{"formula": "Sn₃Pb₂Si₃", "sg": "P3m1", "case": "at 1 GPa", "xc": "HSE", "cell volume per atom [Å³ per atom]": 29.7}
{"formula": "CrAu₅", "sg": "Cmmm", "case": "-3.6% uniaxial strain along [010]", "xc": "PET-OMat-S (machine-learned potential)", "cell volume per atom [Å³ per atom]": 17.4}
{"formula": "Mo₂IrO₆", "sg": "P3̄m1", "case": "at 10 GPa", "xc": "r²SCAN", "remark": "not the ground state", "cell volume per atom [Å³ per atom]": 9.6}
{"formula": "AuBe5-type UNi₅", "case": "+2% biaxial strain in the (001) plane", "xc": "GAM", "cell volume per atom [Å³ per atom]": 13.5}
{"formula": "K2SrTa2O7", "sg": "I4/mmm", "case": "-2% uniaxial strain along [110]", "expt.": "unstrained K2SrTa2O7 (I4/mmm): volume 14.42 Å³/atom (diffraction)", "xc": "GGA-PBEsol", "cell volume per atom [Å³ per atom]": 14.1}
{"formula": "V4N", "sg": "Pm-3m", "case": "+1% biaxial strain in the (110) plane", "xc": "LDA", "cell volume per atom [Å³ per atom]": 11.4}
{"formula": "2H-SrNiO₃", "case": "-3% uniaxial strain along [1-100]", "xc": "r²SCAN+rVV10", "cell volume per atom [Å³ per atom]": 11.5}
{"formula": "RuCu5Al", "sg": "R3m", "xc": "HSE", "cell volume per atom [Å³ per atom]": 12.7}
{"formula": "V₄Fe₂NiPtSn₄", "sg": "I4̄", "xc": "r²SCAN", "cell volume per atom [Å³ per atom]": 16.8}
{"formula": "SrInAgSSe₂", "sg": "Cmcm", "xc": "SevenNet-0 (machine-learned potential)", "cell volume per atom [Å³ per atom]": 24.7}
{"formula": "CsVAs₂O₇", "sg": "C2", "xc": "r²SCAN", "cell volume per atom [Å³ per atom]": 18.6}
{"formula": "Fe₄Pd₃Ni", "sg": "I4/mmm", "case": "+1.6% biaxial strain in the (001) plane", "xc": "EAM (force field)", "cell volume per atom [Å³ per atom]": 13.0}
{"formula": "hcp Hf", "expt.": "volume 22.35 Å³/atom (diffraction)", "xc": "GGA-PBEsol", "cell volume per atom [Å³ per atom]": 21.5}
{"formula": "Ga₅AsSb₄", "sg": "I4̄", "case": "-0.75% biaxial strain in the (110) plane", "xc": "MACE-MPA-0 (machine-learned potential)", "cell volume per atom [Å³ per atom]": 28.3}
{"formula": "B20 CrGe", "sg": "P213", "case": "at 9 GPa", "xc": "GGA-PBEsol", "cell volume per atom [Å³ per atom]": 12.4}
{"formula": "In₂Te₃", "sg": "Cmc2₁", "case": "-0.5% biaxial strain in the (001) plane", "expt.": "unstrained In2Te3 (F-43m): volume 35.18 Å³/atom (diffraction)", "xc": "r²SCAN+D3(BJ)", "cell volume per atom [Å³ per atom]": 33.8}